DFT results

| Crystal | Symmetry | System | measured | Functional | Remark | Result |
|---|---|---|---|---|---|---|
| ZnO | F-43m | +1.5% biaxial strain in the (111) plane | unstrained ZnO (P63mc): volume 11.90 Å³/atom (298 K, diffraction) | rigid-ion Morse (force field) | - | atomic volume 11.9 A^3/atom |
| FePtPd6 | #123 | - | - | BLYP | - | D(E) averaged from about 0.2 eV below to about 0.2 eV above EF 1.078 states/eV per atom; electron spin polarization in an energy window around EF -29.32 %; maximum local spin moment 3.220 Bohr magnetons |
| InSbSeTe2 | #160 | - | - | PET-MAD-S 1.6+D3(BJ) (machine-learned potential) | - | atomic volume 29.7 A^3/atom |
| HfSiC2 | P3m1 | - | - | DFT-PBE | - | lowest Γ-point phonon frequency excluding acoustic modes (imaginary reported as negative) 33.15 1/cm |
| B20 cobalt monosilicide | - | under biaxial strain of +0.5% in the (111) plane | - | DFT-PBE | - | atomic volume 10.9 A^3/atom |
| gamma-Ge3N4 | Fd-3m | - | - | TPSS | - | calculated electronic band gap 1.81 eV |
| Mg3Al2O6 | #160 | external pressure of 8 GPa | - | DFT-PBEsol | - | lattice parameter a 3.102 Å; unit cell dimension c 39.79 Å; ρ_calc 3.349 g/cm^3; average nearest-neighbor distance 1.892 Å; d_min(Mg–first shell) 1.897 Å; longest Mg bond length in the first coordination shell 1.939 Å |
| Pd2Si (palladium silicide) | #225 | ε_biax = +1.5% in the (001) plane, all other strains zero | - | BLYP | - | lowest Γ-point phonon frequency excluding acoustic modes (imaginary reported as negative) 136.3 1/cm |
| Nb2Te3Se | #156 | - | - | PBE+D3(BJ) | - | atomic volume 23.7 A^3/atom |
| Pt2SeTe | - | sheet | - | DFT-r2SCAN | doubtful | WF 4.72 eV |
| Ag3Al | #139 | - | - | DFT-PBEsol | - | atomic volume 16.2 A^3/atom |
| TiRu2Al | #225 | lattice fixed to that of TiNi2Al | - | MACE-MPA-0 (machine-learned potential) | - | polycrystalline longitudinal sound velocity 7.809 km/s; speed of sound (shear waves, polycrystal) 4.045 km/s; elastic Debye temperature θD 577.7 K |
| 4H-ZnS | P63mc | +1.6% biaxial strain in the (0001) plane | unstrained ZnS (4H, P63mc): a = 3.81, c = 12.46 Å; unstrained ZnS (phase not stated): density 4.08 g/cm³ (CVD material) | DFT-PBE | - | lattice parameter a 3.914 Å; unit cell dimension c 12.49 Å; ρ_calc 3.905 g/cm^3; average nearest-neighbor distance 2.367 Å; d_min(S–first shell) 2.364 Å; longest S bond length in the first coordination shell 2.384 Å |
| CuF2 (copper(II) fluoride) | - | sheet, biaxial in-plane strain ε = +2.4% | - | DFT-PBEsol | - | magnetization M 0.00 μB per atom |
| BaSrAsI | #160 | - | - | DFT-PBE | - | atomic volume 39.8 A^3/atom |
| LuCu2Si2 | #139 | - | - | MS2 | - | D(E) averaged from about 0.2 eV below to about 0.2 eV above EF 0.190 states/eV per atom |